{"formula": "α-SnTe", "xc": "MS2", "average volume per atom [Å³ per atom]": 30.9, "measured": "SnTe (Fm-3m): volume = 31.45 Å³/atom (diffraction)"}
{"formula": "PdAuZrMg", "sg": "F-43m", "xc": "PET-OMat-S (machine-learned potential)", "average volume per atom [Å³ per atom]": 18.4}
{"formula": "KAuS2", "sg": "P4/mbm", "xc": "DFT (r2SCAN)", "average volume per atom [Å³ per atom]": 24.8}
{"formula": "PtCu2Ag", "sg": "Ama2", "xc": "DFT (r2SCAN)", "average volume per atom [Å³ per atom]": 14.0}
{"formula": "GaInO3", "sg": "R32", "xc": "DFT (PBEsol)", "average volume per atom [Å³ per atom]": 11.2, "measured": "GaInO3 (P63/mmc): volume = 11.42 Å³/atom (diffraction)"}
{"formula": "GaAgS2", "sg": "C2/m", "xc": "DFT (PBEsol)", "remark": "doubtful: it relaxed to a cell whose proportions differ from the given one's by over 8%", "average volume per atom [Å³ per atom]": 20.0, "measured": "GaAgS2 (I-42d): volume = 21.15 Å³/atom (diffraction)"}
{"formula": "Al6BP7", "sg": "R3m", "xc": "GFN1-xTB (tight binding)", "average volume per atom [Å³ per atom]": 20.2}
{"formula": "GaAuZr2", "sg": "P4/mmm", "xc": "PET-OMat-S (machine-learned potential)", "average volume per atom [Å³ per atom]": 19.2}
{"formula": "CaF2-type NiSi2", "case": "+2.25% (110) biaxial strain", "xc": "HISS", "average volume per atom [Å³ per atom]": 13.1, "measured": "unstrained NiSi2 (Fm-3m): volume = 13.17 Å³/atom (diffraction)"}
{"formula": "Mg3STe2", "sg": "P-3m1", "xc": "MS-B86bl", "average volume per atom [Å³ per atom]": 23.6}
{"formula": "Zn3Al2Te6", "sg": "R3", "xc": "DFT (LDA)", "average volume per atom [Å³ per atom]": 28.2}
{"formula": "Mg3Y6Cu2Ni", "sg": "Cmmm", "case": "-1% biaxial strain in the (010) plane", "xc": "DFT (PBEsol)", "average volume per atom [Å³ per atom]": 23.0}
{"formula": "Pd2Ni4Mg3Sb3", "sg": "Imm2", "xc": "BLYP", "average volume per atom [Å³ per atom]": 16.9}
{"formula": "NiCaSi2", "sg": "P63/mmc", "xc": "SOGGA", "average volume per atom [Å³ per atom]": 16.7}
{"formula": "GaAl2LuN4", "sg": "Pmm2", "xc": "DFT (PBEsol)", "average volume per atom [Å³ per atom]": 12.0}
{"formula": "HgBaKAs", "sg": "F-43m", "xc": "DFT (PBEsol)", "average volume per atom [Å³ per atom]": 30.9}